First-principles data

When TiZrGe2Si2 (C2) is calculated with rSCAN (remark: doubtful: it includes the strain energy of another functional's geometry), the ΔH_f is -0.5 eV per atom.
When rock salt SrO (Fm-3m) is calculated with PBEsol (remark: doubtful: it includes the strain energy of another functional's geometry), the ΔH_f is -2.8 eV per atom. When it is measured, the formation enthalpy is -3.068 eV/atom (298 K, Kubaschewski thermochemical tables).
We ran PW91 on SnPbSTe (R3m) (remark: doubtful: it includes the strain energy of another functional's geometry) and found that its ΔH_f is -0.4 eV per atom.
We ran MACE-MPA-0+D3(BJ) (machine-learned potential) on a 2D form of Sn2SSe3 (Pm) (1L) and found that its ΔH_f is -0.3 eV per atom.